Q: What does SevenNet-0+D3(BJ) (machine-learned potential) give for hexagonal ordered W<sub>0.75</sub>Mo<sub>0.25</sub>S<sub>2</sub> [P-6m2, hexagonal] (1.5 GPa)?
A: The cell volume per atom is 16.9 Å³/atom.

Q: What does PET-OMAD-S (machine-learned potential) give for rhombohedral Zn<sub>2</sub>Ge<sub>2</sub>N<sub>3</sub>Cl<sub>3</sub> [R3, rhombohedral]?
A: The cell volume per atom is 14.4 Å³/atom.

Task: estimate the PET-OMat-S (machine-learned potential) result for monoclinic In<sub>2</sub>Al<sub>2</sub>NAs<sub>3</sub> [Pm, monoclinic].
Answer: cell volume per atom 21.9 Å³/atom

Task: estimate the PBE result for orthorhombic Ag<sub>3</sub>Cu<sub>3</sub>SnP [Pmm2, orthorhombic].
Answer: cell volume per atom 16.2 Å³/atom

Task: estimate the PBE result for HfZr [Cmmm] (at 4.5 GPa).
Answer: cell volume per atom 21.7 Å³/atom

Task: estimate the PBEsol result for tetragonal Mo<sub>2</sub>Ti<sub>3</sub>N<sub>5</sub> [I4/mmm, tetragonal].
Answer: cell volume per atom 9.5 Å³/atom

Q: What does PBEsol give for orthorhombic RuNbN<sub>2</sub> [Pmm2, orthorhombic]?
A: The cell volume per atom is 10.5 Å³/atom.

Q: What does PBEsol give for TiMo2 [Fmmm] (+1% biaxial strain in the (010) plane)?
A: The cell volume per atom is 15.5 Å³/atom.

Task: estimate the SevenNet-0 (machine-learned potential) result for orthorhombic Ta<sub>2</sub>NbC<sub>3</sub> [Amm2, orthorhombic].
Answer: cell volume per atom 11.7 Å³/atom

Task: estimate the PBEsol+U result for zincite (ZnO).
Answer: cell volume per atom 11.2 Å³/atom
Experimentally, it has a volume of 11.80 Å³/atom (diffraction).

Task: estimate the PBEsol result for Ga4AlPAs4 [Cm] (+2.25% biaxial strain in the (001) plane).
Answer: cell volume per atom 22.8 Å³/atom

Q: What does LDA give for akimotoite (MgSiO<sub>3</sub>)?
A: The cell volume per atom is 8.6 Å³/atom.
When it is measured, the volume is 8.75 Å³/atom (diffraction).